DFT results

formula & space group & system & theory & remark & result & experimental value \\
\hline
Fe1 Pd3 & R-3m & (11-20)-oriented surface, 5.4 Å film & r²SCAN & - & avg. NN distance rNN 2.551 angstrom; separation of the film's two opposite outermost atomic planes 4.028 angstrom; shortest interatomic distance 2.469 angstrom & - \\
Sc2Ir3Rh3B4 & P2/m & Pt substituting for Ir (site 1 of 2), 1 in 6 & r²SCAN+rVV10 & - & substitution energy 0.1 eV & - \\
ordered Ba0.875Sr0.125S & P-6m2 & - & HSE & - & ΔE_mix vs. P63/mmc BaS and P63/mmc SrS 7.019 meV/atom & - \\
Pt1 Si1 Y2 & Amm2 & neutral Si vacancy defect, 24-atom cell, from the pure elements & AM05 & doubtful: it includes the strain energy of another functional's geometry & E_f 2.1 eV & - \\
LiScPdSn & F-43m & - & PET-OMAD-S (machine-learned potential) & - & average volume per atom 17 Å³/atom & - \\
Ag2 K1 P1 Se4 & I-42m & - & r²SCAN & - & heat of formation -0.5 eV atom⁻¹ & - \\
Al1 Cu4 Ge3 Sr2 & P-4m2 & - & r²SCAN & - & average DOS within approximately ±0.4 eV of the Fermi level 0.399 states/eV per atom & - \\
alpha-tin selenide & Pnma & Cl substitutional on Se, 6.25% Cl & rev-vdW-DF2 & - & calculated largest gap near EF 0.426 eV; calculated occupied-unoccupied gap 0.000 eV & undoped SnSe (Pnma): band gap = 0.9 eV (indirect) \\
Hf2 S4 Se2 Ta1 & P-3m1 & Bi substitutional on S (site 2 of 2), 1 in 16 & HSE06+D3(BJ) & doubtful: it includes the strain energy of another functional's geometry & substitution energy 3.7 eV & - \\
ordered Ti4Al2.5Ga0.5 & Immm & - & GGA-PBEsol & - & B0 124 GPa & - \\
hafnium oxide (HfO2) & Pmn2_1 & (100)-oriented surface, 6.8 Å film & HSE & - & surface energy σ 1.7 J m⁻² & - \\
CdCl2 & R-3m & sheet, 5 layers & PBEsol+D3(BJ) & - & ionization potential 8.0 eV & - \\
Ba2 Lu2 O5 & Ima2 & neutral O vacancy defect (site 3 of 3), 36-atom cell, from the pure elements & WC & doubtful: it includes the strain energy of another functional's geometry & E_f 6.0 eV & - \\
Mg1 O3 V1 & Cmcm & Mn substitutional on vanadium, 1 in 8 & r²SCAN & - & cell spin magnetic moment 10 Bohr magnetons; max. atomic spin moment ms 3.110 Bohr magnetons & - \\
YAlC & Cmcm & (110) surface, 13.0 Å film & rMS-RPBEl & - & average DOS within approximately ±0.2 eV of the Fermi level 0.446 states/eV per atom & - \\
Na3TaS4 & I-42m & Ru substituting for Ta, 1 in 5 & r²SCAN & - & cell spin magnetic moment 1 Bohr magnetons; max. atomic spin moment ms 0.512 Bohr magnetons & - \\
As3 Nb4 P3 Ta2 & Imm2 & neutral As vacancy defect (site 1 of 3), 48-atom cell & mBEEF & - & average DOS within approximately ±0.4 eV of the Fermi level 0.300 states/eV per atom & - \\
Au1 In1 Te2 & - & neutral Te-on-In antisite defect in a sheet, 32-atom cell & vdW-DF-C09 & - & cell spin magnetic moment 1 Bohr magnetons; max. atomic spin moment ms 0.443 Bohr magnetons & - \\
Ag1 Cl3 K1 & C2/c & Na substitutional on K, 1 in 6 & HISS & doubtful: the cells may differ in a second way, such as a distortion that only some of them made, so their differences needn't come from the stated change & calculated largest gap near EF 3.653 eV; calculated occupied-unoccupied gap 0.813 eV & - \\
As1 F4 P3 Sr4 & Cm & - & HSE & - & average DOS within approximately ±0.4 eV of the Fermi level 0.137 states/eV per atom; ΔE_mix vs. Cmcm SrAsF and Cmcm SrPF 2.401 meV/atom & - \\
WPt6In & P4/mmm & Ga substituting for In, 1 in 4 & r²SCAN & - & a-axis lattice constant 3.951 angstrom; c-axis lattice parameter 8.007 angstrom; ⟨d⟩ from the doped site to its 12 NNs 2.817 angstrom; volumetric strain based on volume per atom -0.880 % & - \\
K1 P3 Zn4 & R-3m & Ga substitutional on Zn (4-fold site), 1 in 16 & HSE & - & calculated largest gap near EF 0.407 eV; calculated occupied-unoccupied gap 0.000 eV & - \\
Au1 Pd3 & I4/mmm & - & GGA-PBEsol & - & average volume per atom 15 Å³/atom & - \\
Co3 Ni1 Pt4 & I4/mmm & neutral Ni-on-Co antisite defect (next to 4 Ni and 8 Pt), 32-atom cell, from the pure elements & GGA-PBEsol & - & E_f -0.1 eV & - \\
Li4 N6 Si2 Sr3 & C2/m & neutral Li interstitial, 45-atom cell & HSE & - & calculated largest gap near EF 2.988 eV; calculated occupied-unoccupied gap 0.000 eV & - \\
ordered In0.25Al0.75P0.5Sb0.5 & R3m & (11-20)-oriented surface, 8.4 Å film & HSE & - & electron affinity χ 3.9 eV & - \\
Br1 O2 U1 & Cmcm & - & rVV10 & - & average volume per atom 21 Å³/atom & volume = 20.63 Å³/atom (diffraction) \\
Co3Cu & P4/mmm & neutral Co vacancy (next to 8 Co and 4 Cu), 32-atom cell & GGA-PBEsol & - & average DOS within approximately ±0.4 eV of the Fermi level 1.092 states/eV per atom; near-EF spin polarization -64.73 %; cell spin magnetic moment 37.01 Bohr magnetons; max. atomic spin moment ms 1.697 Bohr magnetons & - \\
Ag3 Au1 In4 Sn4 & P-43m & - & MACE-MPA-0 (machine-learned potential) & - & transverse elastic wave velocity in the polycrystal 1.309 km/s; θD^el 149.1 K & - \\
Ca1 Fe2 P1 Si1 & - & film, in (100) orientation,, about 8 Å thick, with Ba for the outermost Ca & vdW-DF-cx & - & magnetization M 0.3 Bohr magnetons per atom & - \\
Ba2 F6 Mg1 & I4/mmm & - & r²SCAN & - & average volume per atom 15 Å³/atom & - \\
BaMg11Zn & C2/m & neutral Mg interstitial, 52-atom cell & GGA-PBEsol & - & average DOS within approximately ±0.4 eV of the Fermi level 0.437 states/eV per atom & - \\